First-principles data

Q: What does HSE06 give for rhombohedral Zn₃MgO₄ (#166)?
A: The computed E_g (direct) is 3.409 eV.
In the lab, Zn3MgO4 (alloy, P63mc) shows a band gap of 3.83 eV (film, optical absorption).

Task: estimate the GW (G0W0@r2SCAN) result for Sr2CuInO3S (P4/nmm).
Answer: computed E_g (direct) 1.754 eV
In the lab, Sr2CuInO3S (P4/nmm) shows a band gap of 2.29 eV (powder, diffuse reflectance).

Q: What does HSE06 give for tetragonal Li₂O (#136) (+1.5% [100] uniaxial strain, lateral dimensions fixed)?
A: The computed E_g (direct) is 5.093 eV.

Q: What does HSE06 give for cubic NbTa₃K₄O₁₂ (#229)?
A: The computed E_g (direct) is 3.373 eV.

Q: What does HSE06 give for monoclinic Sr₅BaSSe₃Te₂ (#8)?
A: The computed E_g (direct) is 2.736 eV.

Q: What does TASK give for trigonal TiSi₃C₄ (#156) (+0.8% [0001] uniaxial strain)?
A: The computed E_g (direct) is 1.915 eV.

Task: estimate the DD-r2SCANH+SOC result for K2ThGeSeS3 (Pm) (on the lattice of K2ThSnSeS3).
Answer: computed E_g (direct) 3.465 eV

Task: estimate the DD-r2SCANH result for trigonal ZnS (#156).
Answer: computed E_g (direct) 3.910 eV
In the lab, ZnS (cubic, F-43m) shows a band gap of 3.8 eV (single crystal).

Q: What does HSE12s give for CuScS2 (I-42d) (on the lattice of CuInS2)?
A: The computed E_g (direct) is 2.691 eV.
Experimentally, unstrained CuScS2 (P3m1) has a smallest direct gap of 2.3 eV (optical absorption).

Q: What does HSE06 give for tetragonal K₂Cs₂OBr₂ (#139)?
A: The computed E_g (direct) is 2.467 eV.

Task: estimate the DD-r2SCANH result for Be4Se3S (Amm2).
Answer: computed E_g (direct) 4.886 eV

Task: estimate the HISS result for CuGa2AsTe2 (I-4m2).
Answer: computed E_g (direct) 1.265 eV

Q: What does HSE06 give for tetragonal Cu₂BaO₂ (#141) (at 6 GPa)?
A: The computed E_g (direct) is 2.748 eV.

Q: What does HSE06 give for cubic GaLiC (#216) (lattice parameters set to LiAlC values)?
A: The computed E_g (direct) is 3.127 eV.

Task: estimate the r2SCAN result for Cd5ZnS5Te (Cm) (remark: doubtful: the gap is so narrow that the bands may be crossed or inverted).
Answer: computed E_g (direct) 0.058 eV

Task: estimate the HSE06 result for rhombohedral Ga₅In₂P₃As₄ (#160).
Answer: computed E_g (direct) 0.984 eV and directionally averaged hole effective mass (harmonic mean) 0.222 m0

Q: What does DD-RSH-CAM give for orthorhombic SiS2 (Ibam) (+3% uniaxial strain along [100])?
A: The computed E_g (direct) is 5.631 eV.

Task: estimate the r2SCAN result for rhombohedral Ga₄PAs₂Sb (#160) (remark: doubtful: the gap is so narrow that the bands may be crossed or inverted).
Answer: computed E_g (direct) 0.059 eV

Task: estimate the r2SCAN0 result for cubic ZrAg₃NaSe₄ (#215).
Answer: computed E_g (direct) 3.580 eV

Q: What does optB86b-vdW give for tetragonal TlLi₂AsO₄ (#121)?
A: The computed E_g (direct) is 3.017 eV.

Q: What does AM05 give for monoclinic AlB₃P₄ (#8) (+0.8% biaxial strain parallel to (010))?
A: The computed E_g (direct) is 0.653 eV.

Q: What does DD-PBE0 give for InGaSe2 (P3m1) (at 1 GPa)?
A: The computed E_g (direct) is 1.228 eV.

Task: estimate the HSE06 result for ScAuGe (F-43m) (+0.8% uniaxial strain along [111]).
Answer: computed E_g (direct) 1.201 eV

Q: What does HSE06 give for rock-salt SrS (Fm-3m) (+1.6% uniaxial strain along [111], other dimensions held)?
A: The computed E_g (direct) is 3.989 eV.
In the lab, unstrained SrS (NaCl structure, Fm-3m) shows a smallest direct gap of 4.83 eV (2 K, at X).

Task: estimate the HSE06 result for monoclinic Pb₅SrTe₆ (#12).
Answer: computed E_g (direct) 1.534 eV and directionally averaged hole effective mass (harmonic mean) 0.214 m0

Q: What does HSE06+D3 give for SiH3Br (Cmc21) (at 2 GPa)?
A: The computed E_g (direct) is 5.986 eV.

Task: estimate the evGW0@PBEsol result for orthorhombic InSe (#58).
Answer: computed E_g (direct) 2.069 eV
In experiments on InSe (layered), the smallest direct gap is 1.42 eV (optical).

Q: What does WC+SOC give for Cs2NaInI4 (P2/m)?
A: The computed E_g (direct) is 2.705 eV.

Q: What does HSE12s give for orthorhombic Ca₄SeTe₃ (#65) (+3% [010] uniaxial strain, lateral dimensions fixed)?
A: The computed E_g (direct) is 2.433 eV.

Q: What does RS-DDH give for MgZnS2 (P3m1) (+3% uniaxial strain along [1-100])?
A: The computed E_g (direct) is 3.989 eV.

Task: estimate the LDA result for monoclinic SnPb₄Te₅ (#12).
Answer: computed E_g (direct) 0.374 eV
Experiment gives Pb0.8Sn0.2Te (alloy, Fm-3m) a band gap of 0.21 eV (300 K, p-type, near-surface region, from extrapolation of capacitance curve, electrolyte capacitance-voltage).

Q: What does DD-RSH-CAM give for rhombohedral ZnBeSTe (#160) (+1.6% [0001] uniaxial strain, lateral dimensions fixed)?
A: The computed E_g (direct) is 1.810 eV.